Computed values

According to HSE06, KH2OCl (space group Pmma) has a calculated band gap of 6.4 eV. At the r2SCAN level, KCrS2O8 (space group P-3) shows a net magnetization of 0.2 μB per atom. Experiment gives KCrS2O8 (P-3) a saturation moment per atom of 0.25 μB (powder, 1.8 K, magnetisation against field). At the PET-OMat-S (machine-learned potential) level, TaWMoCo5 (space group Amm2) shows a VRH shear modulus G of 63.72 GPa, a Hill Young's modulus EH of 175.4 GPa, a Hill-averaged Poisson ratio of 0.377, an isotropic aggregate VP of 5.087 km/s, a shear sound speed (polycrystalline) of 2.263 km/s and an elastic Debye temperature θD of 326.7 K. At the SCAN+rVV10 level, RbFeCl3 (space group Pm-3m) (-1.5% uniaxial strain along [001]) (remark: doubtful: the average over energy may be far from the value at the Fermi level itself, and can even change the other way) shows a density of electronic states g(E) within roughly 0.4 eV on either side of the Fermi level of 0.561 states/eV per atom. At the HSE06 level, Na2Fe2OSe2 (space group I4/mmm) (ferromagnetic alignment) shows a highest spin magnetic moment among all atomic sites of 3.570 μB. In experiments on Na2Fe2OSe2 (I4/mmm), the ordered moment is 3 μB (powder, for Fe, 57Fe Mössbauer hyperfine field extrapolated to 0 K). At the r2SCAN+D3(BJ)-ATM level, Sc3Ga2Al2N7 (space group R3m) (+2.4% [11-20] uniaxial strain) shows a mean atomic volume of 10 Å^3/atom. According to rVV10, CTe2 (space group Cmce) (at 3 GPa) has a density of electronic states g(E) within roughly 0.2 eV on either side of the Fermi level of 0.133 states/eV per atom. At the SCAN0 level, Hg2GeS4 (space group I-42m) shows a calculated Eg^dir of 2.825 eV and a median energy of optical transitions of 6.955 eV. At the DD-r2SCANH level, Si4H8N2S2 (space group C2/c) (-3% biaxial (100) strain at constant perpendicular cell length) shows a calculated band gap of 5.6 eV. At the TPSSh level, BiRhF6 (space group R-3) shows a calculated band gap of 2.9 eV. At the r2SCAN level, ordered GaSb0.5As0.5 (space group P-6m2) (lattice fixed to that of Al2SbAs) shows a density of electronic states g(E) within roughly 0.4 eV on either side of the Fermi level of 0.383 states/eV per atom. According to r2SCAN, MnCo7 (space group Fm-3m) (at 6 GPa) has a net magnetization of 2.0 μB per atom. At the r2SCAN level, Rh6CoNiAl8 (space group I4/mmm) (under biaxial strain of -1.5% in the (001) plane) shows a cell parameter a of 4.122 Å, a c-axis lattice parameter of 23.74 Å, a mass density of 7.827 g/cm^3, a mean nearest-neighbour (NN) spacing of 2.524 Å, a min. Ni–1NN distance of 2.477 Å and a longest Ni bond length in the first coordination shell of 2.477 Å. At the HSEsol level, Sc3Ni2Hg (space group P4/mmm) shows a density of electronic states g(E) within roughly 0.2 eV on either side of the Fermi level of 0.512 states/eV per atom. According to PBEsol, Ag2FeCuAs2O8 (space group P-4) (remark: doubtful) has a density of electronic states g(E) within roughly 0.4 eV on either side of the Fermi level of 0.246 states/eV per atom and a spin polarization near the Fermi level of -75.61 %. According to PBEsol, CGeSi3 (space group C2/m) (at 4 GPa) has a density of electronic states g(E) within roughly 0.2 eV on either side of the Fermi level of 0.119 states/eV per atom. According to HSE06, AlB2-type plutonium diboride (+1% [0001] uniaxial strain) (remark: not the ground state) has a calculated band gap of 0.0 eV. At the HSE06 level, MgIn7 (space group Fm-3m) shows a calculated band gap of 0.0 eV. At the PBEsol level, CsLiO8BrCl (space group R3m) shows a mean atomic volume of 16 Å^3/atom. According to PBEsol+U, Cd2CuC10N4O8H14Cl4 (space group P-1) has a mean atomic volume of 12 Å^3/atom. When it is measured, the volume is 12.39 Å³/atom (190 K, diffraction). According to MACE-MPA-0 (machine-learned potential), AgCo2AlTe4 (space group I-42m) (remark: not the ground state; without LO-TO splitting) has an ω_max(Γ) of 283 cm⁻¹. According to r2SCAN, VRh (space group Pmma) (lattice fixed to that of NbRh) has a net magnetization of 0.8 μB per atom. At the r2SCAN level, UCoGe (space group P63/mmc) shows a net magnetization of 0.8 μB per atom. When UCoGe (orthorhombic TiNiSi-type, Pnma) is measured, the saturation moment per atom is 0.01667 μB (single crystal). According to PBEsol, SrAuIn3 (space group I4mm) has a formation energy from the elements of -0.5 eV per atom. According to LDA, LiIrF6 (space group R-3m) has a density of electronic states g(E) within roughly 0.2 eV on either side of the Fermi level of 0.764 states/eV per atom, a spin polarization near the Fermi level of -99.59 % and a highest spin magnetic moment among all atomic sites of 0.844 μB. At the PET-OMAD-S (machine-learned potential) level, CsBaP (space group F-43m) (remark: without LO-TO splitting) shows an ω_max(Γ) of 159 cm⁻¹. At the r2SCAN+rVV10 level, La4PtCu2Pd (space group Pmm2) shows a density of electronic states g(E) within roughly 0.2 eV on either side of the Fermi level of 0.900 states/eV per atom. At the OFR2 level, TaPd (space group P4/nmm) (under biaxial strain of +3% in the (001) plane) shows a density of electronic states g(E) within roughly 0.2 eV on either side of the Fermi level of 0.569 states/eV per atom, an avg. Fermi velocity vF of 4.262 10⁵ m/s, a strain energy of 27.60 meV atom⁻¹ and a ⟨σ∥⟩ (tension positive) of 8.949 GPa. According to LDA (VWN), FeGa2Al6 (space group P-62m) (spins up-up-down) (remark: doubtful: it includes the strain energy of another functional's geometry) has a total energy with respect to the ferromagnetically initialised state of -1.536 meV per Fe atom. According to PBEsol, InGa2Al3P6 (space group R3) (lattice fixed to that of InGa2Al3As6) has a C33 of 118.4 GPa, a C44 of 35.14 GPa, a Hill-averaged Poisson ratio of 0.166, an isotropic aggregate VP of 5.798 km/s, a shear sound speed (polycrystalline) of 3.670 km/s and an elastic Debye temperature θD of 418.9 K. At the revTPSS level, Li2HgSnS2Se2 (space group Fmm2) shows a mean atomic volume of 25 Å^3/atom. According to rev-vdW-DF2, carbon dioxide (CO2) (space group Fm-3m) (at 4 GPa) has a density of electronic states g(E) within roughly 0.2 eV on either side of the Fermi level of 0.680 states/eV per atom, an avg. Fermi velocity vF of 3.938 10⁵ m/s and an enthalpy relative to the P42/mnm phase of 3348 meV atom⁻¹.